First-principles data

compound & symmetry & system & method & remark & result & lab value \\
\hline
orthorhombic NbO$_4$Tl$_3$ & Imm2, No. 44 & - & HSE06 & - & computed band gap E$_g$ 3.37 eV & - \\
NaBiS2 & R-3m & on the lattice of NaBiSe2 & SCAN & - & computed band gap E$_g$ 1.41 eV & NaBiS2 (alloy, Fm-3m): band gap 1.4 eV (nanostructure, optical absorption) \\
tetragonal Ba$_3$In$_2$O$_6$ & I4/mmm, No. 139 & +3% [110]/[001] shear strain & r2SCAN & without LO-TO splitting & highest-frequency Γ mode without LO–TO splitting 567 cm^-1 & - \\
TiCr2Mn & F-43m & - & BEEF-vdW & - & C$_{44}$ 62.61 GPa; ν$_{VRH}$ 0.324; longitudinal sound speed in the polycrystalline material 6.873 km/s; transverse sound velocity v$_t$ of the polycrystalline aggregate 3.507 km/s; Debye temperature from elastic constants 506.9 K & - \\
tetragonal Al$_2$Sr & I4$_1$/amd, No. 141 & - & HSE06 & - & average DOS within approximately ±0.2 eV of the Fermi level 0.519 states/eV per atom & - \\
orthorhombic CuPdS$_2$ & Pmna, No. 53 & at the lattice parameters of PtCuS$_2$ & LDA & - & average DOS within approximately ±0.2 eV of the Fermi level 0.288 states/eV per atom & - \\
monoclinic Al$_7$InN$_5$P$_3$ & Pm, No. 6 & - & HSE06 & - & mean atomic volume 14.2 A^3/atom & - \\
Ag3PO4 & P-3m1 & -0.5% uniaxial strain along [11-20] & PET-OMAD-S (machine-learned potential) & without LO-TO splitting & highest-frequency Γ mode without LO–TO splitting 967 cm^-1 & - \\